First-principles data

DFT-r2SCAN run on SrC6F [P63/mmc] finished: cell volume per atom = 11 Å3/atom
DFT-r2SCAN run on LiIn2GaF6 [Fm-3m] finished: cell volume per atom = 14 Å3/atom
DFT-r2SCAN run on CuBe2AlSe4 [I-4] finished: cell volume per atom = 19 Å3/atom
DFT-HSE06 run on Mg2Nb2O7 [C2/c] finished: cell volume per atom = 11 Å3/atom
HSE06+D3 run on AuS3O9F3 [P21/c] finished: cell volume per atom = 15 Å3/atom; vs observed: volume = 15.06 Å³/atom (diffraction)
r2SCAN+U run on FeNbO4 [C2/m] finished: cell volume per atom = 13 Å3/atom; vs observed: volume = 12.11 Å³/atom (diffraction)
r2SCAN+rVV10 run on NdOF [P-62m] finished: cell volume per atom = 14 Å3/atom; vs observed: NdOF (R-3m): volume = 14.74 Å³/atom (diffraction)
r2SCAN+rVV10 run on C18H5 [P2/m] finished: cell volume per atom = 9 Å3/atom
r2SCAN+U run on Pb2MnUO6 [R3] finished: cell volume per atom = 15 Å3/atom
r2SCAN+rVV10 run on Pt3Tl2Sb [P6/mmm] finished: cell volume per atom = 22 Å3/atom
r2SCAN+rVV10 run on PdAs2Se2 [R-3m] finished: cell volume per atom = 21 Å3/atom
DFT-PBEsol run on Li3Co4Si8 [Pm-3m] finished: cell volume per atom = 11 Å3/atom
r2SCAN0 run on HoLuF6 [Fm-3m] finished: cell volume per atom = 20 Å3/atom
DFT-r2SCAN run on ordered HgAs1.5P0.5 [P21] finished: cell volume per atom = 26 Å3/atom
DFT-r2SCAN run on SrNd2B15H2 [I4/mmm] finished: cell volume per atom = 10 Å3/atom
DFT-r2SCAN run on BaCu4Al4 [I4/mmm] finished: cell volume per atom = 17 Å3/atom